crystal & symmetry & system & theory & remark & result & measured \\
\hline
Ti$_{6}$ZnAl$_{2}$ & I4/mmm & spin-unpolarized & r2SCAN+rVV10 & - & ΔE$_{f}$ -0.24 eV atom⁻¹ & - \\
Ca$_{2}$Ta$_{2}$O$_{6}$F(211) surface & Fd-3m & - & DFT (PBEsol) & perhaps lowered by a distortion & surface energy 0.94 J m-2 & - \\
orthorhombic perovskite SrHfO$_{3}$ & Pnma & - & r2SCAN meta-GGA & - & computed smallest direct gap 4.78 eV & SrHfO3 (Pnma): band gap 6.1 eV (film, spectroscopic ellipsometry) \\
Nb$_{2}$SiTe$_{4}$ & P-1 & temperature: 300 & HSE06+D3 & k-mesh untested & largest eigenvalue of the κ$_{l}$ tensor at room temperature (HSE06 + BTE) 18.64 W m-1 K-1; Tr(κ$_{L}$)/3 of the isotope-pure crystal at room temperature from the phonon Boltzmann equation with HSE06 13.44 W m-1 K-1; κ$_{L}$ along a at room temperature (HSE06, BTE) 4.66 W m-1 K-1; b-axis lattice thermal conductivity at room temperature (HSE06, phonon BTE) 17.13 W m-1 K-1; HSE06 lattice thermal conductivity κ$_{lat}$ in the c direction at room temperature from the phonon Boltzmann equation 18.64 W m-1 K-1 & - \\
TaMo$_{2}$B$_{3}$O$_{12}$ & I4$_{1}$/amd & - & r2SCAN+U & - & ΔE$_{f}$ -2.48 eV atom⁻¹ & - \\
CoNiBe$_{2}$ & Pmc2$_{1}$ & - & r2SCAN meta-GGA & - & ΔE$_{f}$ -0.21 eV atom⁻¹ & - \\
ScNi$_{2}$B$_{2}$C(112) surface & I4/mmm & spin-unpolarized & r2SCAN meta-GGA & - & electron work function 4.47 eV & - \\
MgHgTe$_{2}$ & R3m & - & derived from AMSET without the carriers' screening of phonons (r2SCAN's bands fitted to HSE06's, with spin-orbit coupling), and from the phonons' Boltzmann equation (r2SCAN+rVV10) & - & maximum n-type thermoelectric figure of merit at room temperature using the computed κ$_{L}$ 0.05 & - \\
Cs$_{4}$Al$_{2}$O$_{4}$(O$_{2}$) & C2 & - & r2SCAN0 & - & cell volume per atom 21.2 Å³/atom & - \\
CaGa$_{2}$Si$_{2}$As$_{2}$ & R-3m & - & r2SCAN meta-GGA & - & ion-clamped dielectric constant (r²SCAN) 11.71 & - \\
GeSiB$_{6}$ & Imma & - & MPB, on r2SCAN with the gap of HSE06 & - & smallest centre-to-centre separation of a waveguide pair at λ = 1550 nm 1060 nm & - \\
LaY$_{3}$Rh$_{3}$PtSbTe$_{3}$ & R3m & - & r2SCAN+rVV10 & - & shear modulus 45 GPa; modulus of elasticity 118 GPa & - \\
Cu$_{3}$Ag$_{3}$Sn$_{4}$Si$_{6}$P$_{12}$ & C2 & - & HSE06 hybrid DFT & - & cell volume per atom 19.2 Å³/atom & - \\
Ga$_{2}$Al$_{5}$ & C2/m & - & r2SCAN meta-GGA & - & cell volume per atom 16.3 Å³/atom & - \\
ZrNb$_{3}$O$_{6}$(3-1-21) surface & R-3 & - & r2SCAN meta-GGA & - & surface energy 1.26 J m-2 & - \\
Be$_{2}$GeSe$_{4}$ & I-4 & - & r2SCAN+rVV10 & - & ρ$_{calc}$ 4.74 g/cc; energy relative to competing phases 34 meV/atom; cohesive energy 3.87 eV atom⁻¹ & - \\
Mn$_{2}$NTe & Cmcm & - & r2SCAN meta-GGA & the magnetic order is undecided & maximum magnetic moment on an individual atom 3.28 Bohr magnetons; μ_0M_s 0.07 T; modulus of the electron spin polarization P(E$_{F}$) 11 %; energetic preference for ferromagnetism over the lowest-lying alternative ordering -208 meV per magnetic atom & - \\
Cu$_{2}$ZnAl & P4/mmm & - & r2SCAN meta-GGA & - & bulk modulus 138 GPa & - \\
TlBi & I4$_{1}$/amd & - & r2SCAN+rVV10 & - & ΔE$_{f}$ 0.03 eV atom⁻¹ & - \\
Nd2Dy2Bi2O8BrCl & P4mm & - & r2SCAN meta-GGA & - & cell volume per atom 17.7 Å³/atom & - \\
KCuTe & P6$_{3}$/mmc & - & r2SCAN+rVV10 & - & bulk modulus 35 GPa & - \\
Pt3Te2 & C2/m & - & r2SCAN+D4 & - & ρ$_{calc}$ 12.72 g/cc; energy relative to competing phases 70 meV/atom; DOS at E$_{F}$ 0.40 per eV per atom & - \\
rocksalt ZrN & Fm-3m & spin-orbit: if heavy & r2SCAN meta-GGA & - & phonon-limited resistivity at room temperature along the most conductive direction (r2SCAN, with any spin-orbit correction) 14.45 uOhm cm; ratio of worst-direction to best-direction resistivity in r2SCAN, after any SOC correction 1.00; phonon-limited electrical resistivity at 77 K from the Ziman formula 1.39 uOhm cm; d ln ρ$_{e}$-ph/dT at room temperature (r2SCAN, SOC-corrected where applicable) 0.421 % per K; τ$_{Drude}$ (300 K, r2SCAN, SOC-corrected where applicable) 4.3 fs; unscreened free-carrier plasma energy (r2SCAN meta-GGA, any SOC correction included) 8.90 eV & - \\
TlF & P4/nmm & - & r2SCAN+rVV10 & - & computed bandgap energy 3.11 eV & - \\
Os$_{3}$Al$_{2}$Ge$_{2}$Si & P-4n2 & - & HSE06 hybrid DFT & - & computed smallest direct gap 1.31 eV; ρ$_{calc}$ 11.50 g/cc; energy relative to competing phases 22 meV/atom & - \\
RaSiI & I-42m & spin-unpolarized & r2SCAN meta-GGA & - & ΔE$_{f}$ -1.17 eV atom⁻¹ & - \\
Be$_{2}$GeSiN$_{4}$ & I-4 & temperature: 300 & Boltzmann equation in r2SCAN & - & lattice thermal conductivity (κ$_{xx}$ + κ$_{yy}$ + κ$_{zz}$)/3 at room temperature in r2SCAN 96.5 W m-1 K-1; minimum over directions of the lattice thermal conductivity κ$_{l}$ at room temperature from r2SCAN Boltzmann transport 89.50 W m-1 K-1; ratio of κ$_{L}$ in the most conductive direction to that in the least conductive at room temperature (Boltzmann transport, r²SCAN) 1.23; average relative linewidth ⟨Γ/ω⟩ at room temperature from the r2SCAN phonon Boltzmann equation 0.19 %; proportion of κ$_{L}$ due to wave-like phonon tunnelling at room temperature (Boltzmann equation, r2SCAN) 0.09 % & - \\
Re3OsO & P-3m1 & - & Meep, on r2SCAN & - & wire grid polarizer contrast ratio at 365 nm 49.7 dB; pass-axis transmittance of the wire grid at 365 nm 57 % & - \\
CdGaAsSe & R3m & - & HSE06 hybrid DFT & - & computed bandgap energy 1.07 eV & - \\
SnTe & R3m & temperature: 300, bands: hse06, carriers: holes, doping: 19 & perturbation theory (r2SCAN) & - & high-frequency dielectric constant ε$_{∞}$ used in the AMSET calculation 36.2 & - \\
Mg$_{3}$InAsSe$_{3}$ & R3m & - & r2SCAN meta-GGA & - & ΔE$_{f}$ -1.17 eV atom⁻¹ & - \\
MgCdSn$_{2}$P$_{4}$ & I-4 & - & r2SCAN meta-GGA & - & ion-clamped dielectric constant (r²SCAN) 9.16 & - \\